Computed values

The (110) face of CoNi2Cu3 (#47) (6.2 Å thick film) was studied in DFT (PBE), where its net spin moment equals 0.48 μB/atom.
Within rSCAN, Ta2NbVO10 (#6) is found to have a calculated bandgap energy of 1.07 eV.
Within r2SCAN+D4, the (110) surface of 3C-SiC (F-43m) (9.3 Å film, hydrogen-capped) is found to have a valence band maximum below the vacuum level of 5.31 eV.
A 2D form of ordered In0.5Al0.5Se was studied in DFT (PBE) (remark: doubtful), where its conduction-band effective mass equals 0.56 m₀.
Within DFT (PBE), Cd4HfSnO8 (#10) is found to have a formation energy from the elements of -1.70 eV atom⁻¹.
Within DFT-LDA, Ge substituting for Ga (next to 8 Ga, 3 W and 1 Zr) in ZrWGa6 (C2/m) (16.7% Ge) is found to have an average DOS within approximately ±0.4 eV of the Fermi level of 0.449 states/eV per atom.
ordered In0.5Al0.25Ga0.25Sn2P (#187) was studied in DFT (PBE) (remark: doubtful: the cell and its end members may not have kept one structure), where its formation energy referenced to the P-6m2 phases of InAlSn4P2 and InGaSn4P2 equals 0.199 meV atom⁻¹.
The (110) face of zinc blende gallium nitride (#216) (6.4 Å thick film) was studied in DFT (PBE), where its valence band maximum below the vacuum level equals 5.67 eV. As measured, GaN (P63mc) has an ionisation energy of 7.5 eV (p-type; sum of electron affinity and band gap).
Within PET-OMat-S (machine-learned potential), Fe2NiGaN (P4/mmm) is found to have a formation energy referenced to the Pm-3m phases of Fe3GaN and Ni3GaN of -14.47 meV atom⁻¹.
The (11-20) face of HfMoN2 (#187) (7.2 Å thick film) was studied in DFT (PBEsol), where its average DOS within approximately ±0.2 eV of the Fermi level equals 0.416 states/eV per atom.
Within DFT (PBE), the (110) face of pyrite-type iridium oxide (6.9 Å thick film) (remark: doubtful: it includes the strain energy of another functional's geometry) is found to have a surface energy of 2.01 J m⁻².
A neutral O vacancy in CaPd3O4 (Pm-3n) (32-atom cell) was studied in RPBE, where its average DOS within approximately ±0.4 eV of the Fermi level equals 0.282 states/eV per atom.
Within DFT (PBE), Zr2Ti2VN5 (Imm2) is found to have an average DOS within approximately ±0.4 eV of the Fermi level of 0.482 states/eV per atom, a degree of spin polarisation around E_F of 13.76 % and a maximum site-projected spin moment of 1.088 μ_B.
The (110) surface of B2 CoAl (Pm-3m) (10.0 Å film) was studied in revPBE (remark: doubtful: it includes the strain energy of another functional's geometry), where its surface energy equals 1.99 J m⁻².
Zn incorporated on the Pt sublattice (site 1 of 3) in Co3Pt2Al (#10) (with 12.5% zinc) was studied in DFT (PBE), where its unit-cell edge length a equals 5.818 Å, its b equals 3.739 Å, its cell length c equals 7.448 Å, its mean dopant–neighbour distance over the 12 closest atoms equals 2.610 Å and its relative change in mean atomic volume equals -0.983 %.
The (100) face of IrCoGeSi (#4) (13.8 Å thick film) was studied in r2SCAN+rVV10, where its average DOS within approximately ±0.2 eV of the Fermi level equals 0.600 states/eV per atom.
Within HSE06 hybrid DFT, ordered SnS1.25Se0.75 (#8) is found to have a calculated maximum gap around the Fermi energy of 1.236 eV and a calculated HOMO-LUMO gap of 1.236 eV. In experiments on SnS1.25Se0.75 (alloy, P-3m1), the optical gap is 1.71 eV (300 K, piezoreflectance).
Within PET-MAD-S 1.6 (machine-learned potential), InAlPSb (Pm) is found to have a transverse acoustic velocity v_T in polycrystalline form of 2.505 km/s and an elastic-constant Debye temperature T_D of 276.3 K.
CsRbZrF6 (P3m1) was studied in r2SCAN meta-GGA, where its ω_max(Γ) of the simulation cell equals 573.6 cm-1 and its formation energy referenced to the P-3m1 phases of Cs2ZrF6 and Rb2ZrF6 equals 6.186 meV atom⁻¹.
Within WC, GaInO3 (#161) is found to have a calculated lowest direct bandgap of 1.690 eV. As measured, GaInO3 (β-Ga2O3 type, C2/m) has a band gap of 3.3 eV (approximate).
Within DFT (PBEsol), a (11-20)-oriented slab of calcium disilicide (CaSi2) (t ≈ 12 Å, outermost Ca atoms replaced with Ba) is found to have an average DOS within approximately ±0.2 eV of the Fermi level of 0.256 states/eV per atom.
F incorporated on the O sublattice (site 3 of 6) in CuZnO2 (#156) (1-in-18 replacement) was studied in r2SCAN+D3(BJ)-ATM, where its substitution energy equals -1.37 eV.
Within PET-OMat-S (machine-learned potential), a neutral vacant Mg site in ordered MgS0.5Se0.5 (#166) (pure-element reservoirs, 28-atom supercell) is found to have a formation energy E_f of 4.04 eV.
The (100) surface of WMoGe2Si2 (C2/m) (16.0 Å film) was studied in DFT (PBEsol), where its calculated bandgap energy equals 0.00 eV.